- Pt3CdSe4, 2D form, on the lattice of Pt3GeSe4: optB88-vdW computed band gap 0.37 eV
- rock-salt CsH (space group Fm-3m): GGA-PBEsol energy of formation -0.21 eV per atom [observed: formation enthalpy -54.18 kJ/mol (298 K)]
- SrPbZr2O6 (space group I4mm): optB88-vdW mean electron mass 0.45 electron masses
- AlB2-type titanium diboride (space group P6/mmm), at 12 GPa: CHGNet 0.3.0 (machine-learned potential) volume 8.2 Å³ per atom [observed: TiB2 (P6/mmm) at ambient pressure: volume 8.59 Å³/atom (diffraction)]
- Zr3Se2S4 (space group P-1), +0.5% biaxial strain in the (001) plane: r²SCAN+D3(BJ) longest distance from Se to its first shell of neighbours 2.695 Å, strain normal to the (001) plane -0.232 %
- Zr3Ge3N8 (space group R3): BLYP (remark: doubtful: it includes the strain energy of another functional's geometry) energy of formation -0.74 eV per atom
- mercury thiogallate (HgGa2S4) (space group Ama2): GGA-PBE hole mass (harmonic mean over directions) 0.466 m_e
- GaAlNP (space group Pmm2), +1% biaxial strain in the (001) plane: GGA-PBEsol computed band gap 0.00 eV
- SbFeO3 (space group R3c), spins alternating (0001) planes: LDA largest spin moment on one atom 3.320 μB
- Sr2TiSnO6 (space group Pmm2): optB86b-vdW computed band gap 2.22 eV
- CaZnO2 (space group P3m1), +2% biaxial strain in the (0001) plane: PET-OMat-S (machine-learned potential) volume 12.3 Å³ per atom
- low cristobalite (silica), +1% uniaxial strain along [110]: non-SCC DFTB (tight binding) energy relative to the unstrained cell 0.264 meV/atom, uniaxial stress, positive in tension 0.625 GPa
- FeNbTe4 (space group Pm): rev-vdW-DF2 lattice constant a 6.232 Å, lattice constant b 3.638 Å, lattice constant c 12.96 Å, density 7.450 g/cm³, mean distance to the nearest neighbour 2.655 Å, β of the conventional cell 90.16 °
- Sn2SiGe3 (space group P3m1), +1.5% biaxial strain in the (0001) plane: r²SCAN+rVV10 volume 26.7 Å³ per atom
- MnTe (space group Cmc21), +1.5% uniaxial strain along [010], other dimensions held: HSEsol (remark: doubtful: the step to a band edge, which was taken from another method's bands, may not hold here) computed band gap 2.90 eV [observed: unstrained MnTe (P63/mmc): band gap 1.27 eV]
- ZrTi2VSi4 (space group Pmmm), at 10 GPa: GGA-PBEsol longest distance from Ti to its first shell of neighbours 2.877 Å, change in volume -5.957 %
- Y3Sc2InN6 (space group Cm), -2% biaxial strain in the (001) plane: GGA-PBEsol longest distance from In to its first shell of neighbours 2.466 Å, strain normal to the (001) plane 1.259 %
- SrBi2O4, 2D form, +1.5% biaxial strain in its plane: PBE+D3 ionization potential 4.74 eV
- CsCl-type nickel monoaluminide: PW91 (remark: without LO-TO splitting) top optical phonon 286 cm⁻¹
- AuHg3O2 (space group Pmma): r²SCAN+rVV10 (remark: doubtful: it includes the strain energy of another functional's geometry) energy of formation -0.13 eV per atom
- TaWSe4 (space group P-6m2): TPSS density of states within about 0.2 eV of the Fermi level 0.417 states/eV per atom
- Al3As2Sb (space group I-4m2): PBE+D3(BJ) (remark: doubtful: it includes the strain energy of another functional's geometry) energy of formation -0.30 eV per atom
- zinc indate (ZnIn2O4) (space group Pnma): GGA-PBEsol computed band gap 0.67 eV
- Bi2Te3-type In2Te3 (space group R-3m), +2.4% biaxial strain in the (0001) plane: LDA computed band gap 0.00 eV [observed: In2Te3 (F-43m): optical gap 1.03 eV (an indirect gap, from a Tauc plot, at an unstated temperature, by spectroscopic ellipsometry, on a polished bulk sample)]